First-principles data

formula & space group & case & method & result & experiment \\
\hline
wurtzite BP & P63mc, hexagonal & -1% biaxial strain in the (0001) plane & PBEsol & computed smallest direct gap 2.753 eV & BP (F-43m): smallest direct gap 4.25 eV (film, photo- and electroreflectance) \\
Ba2LaS3 & P-3m1, trigonal & on the lattice of Ca2LaS3 & PBEsol & density of states within about 0.2 eV of the Fermi level 0.252 states/eV per atom & - \\
Ba2ScTiO6 & Fm-3m, cubic & - & OFR2 & volume 13.4 Å³/atom & - \\
BaSrPdAg & F-43m, cubic & - & PBEsol & volume 27.9 Å³/atom & - \\